DFT results

r2SCAN run on wurtzite AlSb, -2.25% uniaxial strain along [0001], other dimensions held (remark: without LO-TO splitting) finished: highest zone-center phonon = 337 cm⁻¹; vs experiment: unstrained AlSb (F-43m): highest zone-centre phonon 319 cm⁻¹ (infrared reststrahlen reflectivity)